Pr2TeS (R3m), (01-15) surface by r2SCAN+rVV10 -> surface energy 0.88 J/m^2
SrSbF$_{5}$ (Pbcm) by r2SCAN+rVV10 -> volume 15.1 Å3/atom; vs measured: volume = 15.55 Å³/atom (diffraction)
BaCaBi (I4/mmm) by r2SCAN+rVV10 -> theoretical density 5.50 g/cc, formation energy with respect to competing phases -56 meV per atom, cohesive energy E$_{c}$ 3.38 eV per atom, density of states at the Fermi level 0.13 per eV per atom
LiMg3Pb2 (Pn-3m) by phonons alone in PBEsol, at 300 K, with spin-orbit coupling -> resistivity due to phonon scattering at 300 K, calculated with spin-orbit interaction 49.06 micro-ohm cm, conduction-electron mean free path at 300 K with spin-orbit effects included 6.9 nm